DFT results

| formula | space group | system | method | volume [A^3/atom] | experiment |
|---|---|---|---|---|---|
| D022 Ni$_3$Nb | - | uniaxial [110] strain of +1% | HSE06 hybrid DFT | 12.0 | unstrained Ni3Nb (I4/mmm): volume = 12.14 Å³/atom (diffraction) |
| tetragonal Mo$_2$WTa$_3$ | P4/mmm | - | DFT-LDA | 16.1 | - |